First-principles data

CoCuGa₂ (space group Fm-3m), at the lattice parameters of CoCuAl₂ by DFT-PBE -> density of states N(E) averaged over approximately EF ± 0.2 eV 0.509 states/eV per atom, average band velocity magnitude at EF 5.796 10⁵ m/s, largest local spin magnetic moment μ_spin 0.000 μB
W₂Al₃ (space group I4/mmm), at the lattice parameters of Ru₂Al₃ by DFT-PBEsol -> density of states N(E) averaged over approximately EF ± 0.2 eV 0.755 states/eV per atom, ħω_p (directional average) 5.760 eV, ab-plane unscreened plasma frequency 6.164 eV, intraband plasma frequency ωp (E ∥ c) 4.853 eV, directionally averaged resistivity–mean free path product 7.361 10⁻¹⁶ Ω m², resistivity–mean free path product in the basal plane 6.391 10⁻¹⁶ Ω m²
AlB2-type hafnium diboride by DFT-PBEsol -> density of states N(E) averaged over approximately EF ± 0.2 eV 0.101 states/eV per atom, modulus of rigidity (Hill average) 254.7 GPa, E_VRH 578.3 GPa, elastic stiffness constant C11 621.3 GPa, elastic stiffness constant C12 70.42 GPa, elastic stiffness constant C13 131.5 GPa; vs experimental value: shear modulus = 223 GPa (ceramic), Young's modulus = 500 GPa (298 K)
Zr3Al (space group Pm-3m), at 8 GPa by PBE+SOC -> density of states N(E) averaged over approximately EF ± 0.2 eV 0.668 states/eV per atom, average band velocity magnitude at EF 3.730 10⁵ m/s
fcc aluminum, pressure: 20 GPa by PBE+D4 -> density of states N(E) averaged over approximately EF ± 0.2 eV 0.322 states/eV per atom, average band velocity magnitude at EF 15.03 10⁵ m/s, ħω_p (directional average) 12.46 eV, directionally averaged resistivity–mean free path product 5.245 10⁻¹⁶ Ω m²; vs experimental value: Al (Fm-3m) at ambient pressure: plasma energy = 15 eV, product of resistivity and mean free path = 7.6 10⁻¹⁶ Ω m² (single crystal, by Fuchs' model, residual resistivity against thickness)
body-centered cubic vanadium, pressure: 6 GPa by DFT-r2SCAN -> density of states N(E) averaged over approximately EF ± 0.2 eV 1.669 states/eV per atom, average band velocity magnitude at EF 4.170 10⁵ m/s
Ti₂NbCN₂ (space group I4mm) by AM05 -> density of states N(E) averaged over approximately EF ± 0.2 eV 0.310 states/eV per atom
β-brass (CuZn) (space group Pm-3m), (111) in-plane biaxial strain of +2% by DFT-PBE -> density of states N(E) averaged over approximately EF ± 0.2 eV 0.256 states/eV per atom, average band velocity magnitude at EF 13.20 10⁵ m/s, ħω_p (directional average) 9.495 eV, ab-plane unscreened plasma frequency 9.474 eV, intraband plasma frequency ωp (E ∥ c) 9.537 eV, directionally averaged resistivity–mean free path product 7.399 10⁻¹⁶ Ω m²